Ca5(BO3)3F (Cm): theory against experiment

Volume
- experiment: 12.59 Å³/atom (diffraction)
- calculated, MS2: 12.58 Å³/atom
- calculated, vdW-DF-cx: 12.51 Å³/atom
- calculated, optB88-vdW: 12.61 Å³/atom
- calculated, DFT-PBEsol: 12.43 Å³/atom
- calculated, optB86b-vdW: 12.56 Å³/atom
- calculated, PBE0: 12.65 Å³/atom
- calculated, DFT (LDA): 11.93 Å³/atom
- calculated, DFT-r2SCAN: 12.56 Å³/atom
- calculated, BLYP: 13.23 Å³/atom
- calculated, HSEsol: 12.3 Å³/atom
- calculated, DFT-PBE: 12.93 Å³/atom
- calculated, DFT-HSE06: 12.63 Å³/atom
- calculated, SevenNet-l3i5+D3(BJ) (machine-learned potential): 12.65 Å³/atom
- calculated, revTPSS: 12.7 Å³/atom